Computed values

## CaIrCu (Imma, orthorhombic)
PET-OMAD-S (machine-learned potential) results
remark: without LO-TO splitting
highest-frequency Γ mode without LO–TO splitting: 246 cm-1

## SrCaCd (P4/nmm, tetragonal)
PBEsol results
remark: without LO-TO splitting
highest-frequency Γ mode without LO–TO splitting: 204 cm-1

## Nb2Ni4Al3Ge3 (I4/mmm, tetragonal), at 10 gigapascals
MACE-MPA-0 (machine-learned potential) results
remark: without LO-TO splitting
highest-frequency Γ mode without LO–TO splitting: 344 cm-1

## In3Al2P3As2 (Imm2, orthorhombic), ε_biax = +2% in the (001) plane, all other strains zero
r²SCAN results
remark: without LO-TO splitting
highest-frequency Γ mode without LO–TO splitting: 397 cm-1

## InGa5Bi6 (P3m1, trigonal)
BEEF-vdW results
remark: without LO-TO splitting
highest-frequency Γ mode without LO–TO splitting: 162 cm-1

## hexagonal La2O3 (P-3m1), -0.75% uniaxial strain along [1-100]
PBEsol results
remark: without LO-TO splitting
highest-frequency Γ mode without LO–TO splitting: 438 cm-1
measured: unstrained La2O3 (P-3m1): highest zone-centre phonon = 408 cm⁻¹ (single crystal, Raman spectroscopy)

## Ag2In2Se3S (Pm, monoclinic), uniaxial [010] strain of -1%
PET-OMat-S (machine-learned potential) results
remark: without LO-TO splitting
highest-frequency Γ mode without LO–TO splitting: 317 cm-1

## Ti3MoSi2 (Fmm2, orthorhombic), uniaxial [010] strain of -1%
PBEsol results
remark: without LO-TO splitting
highest-frequency Γ mode without LO–TO splitting: 465 cm-1

## LaCu4In (Cmmm)
HSE03 results
remark: without LO-TO splitting
highest-frequency Γ mode without LO–TO splitting: 211 cm-1

## Ba2ZrTiN4 (P4mm, tetragonal), under biaxial strain of +2.4% in the (001) plane
r²SCAN results
remark: without LO-TO splitting
highest-frequency Γ mode without LO–TO splitting: 793 cm-1

## CdInSbSe (R3m)
r²SCAN results
remark: without LO-TO splitting
highest-frequency Γ mode without LO–TO splitting: 188 cm-1

## MgHgSn2As3P (P1)
r²SCAN results
remark: without LO-TO splitting
highest-frequency Γ mode without LO–TO splitting: 343 cm-1